Simulation summary

BiZnPTe [R-3m], +1% biaxial strain in the (0001) plane / HSE06+D3 / volume: 26.1 Å³ per atom
Cd$_{3}$Hg$_{3}$SSe$_{5}$ [P3m1, no. 156] / M06-SX / theoretical band gap: 0.73 eV
Ca$_{3}$Hf$_{4}$Sb$_{8}$Sr [R$\bar{3}$m, no. 166], pressure: 6 GPa / DFT (PBEsol) / density of states within about 0.4 eV of the Fermi level: 0.249 states/eV per atom
USb$_{2}$ (uranium diantimonide) [P4/nmm, no. 129] / DFT (PBEsol) / volume: 25.7 Å³ per atom [lab value: volume = 26.59 Å³/atom (diffraction)]
CoSnF6 [I4/m], spins alternating (110) planes / DFT (PBEsol) / mean distance to the nearest neighbour: 1.986 Å
GePdTi [Pnma, no. 62] / DFT (PBEsol) / bulk modulus: 170 GPa
wurtzite InSb [P63mc], +3.38% shear strain between [11-20] and [0001] / BLYP / energy relative to the unstrained cell: 1.964 meV/atom / shear stress: 0.475 GPa
Y2Ga3 [Cmcm] / r2SCAN+SOC / energy of formation: -0.78 eV per atom
F$_{8}$NbSc [Amm2, no. 38] / r2SCAN+rVV10 / volume: 11.6 Å³ per atom
tetragonal SrHfO3 [I4/mcm], +1.5% uniaxial strain along [110], other dimensions held / DFT (PBEsol) / energy relative to the unstrained cell: 2.573 meV/atom / uniaxial stress, positive in tension: 4.376 GPa
Br$_{3}$F [Cmc2$_{1}$, no. 36], pressure: 6 GPa / SevenNet-l3i5+D3(BJ) (machine-learned potential) / volume: 21.0 Å³ per atom
HfNb$_{4}$Ta$_{3}$ [Cmmm, no. 65] / PET-OMat-S (machine-learned potential) / volume: 18.7 Å³ per atom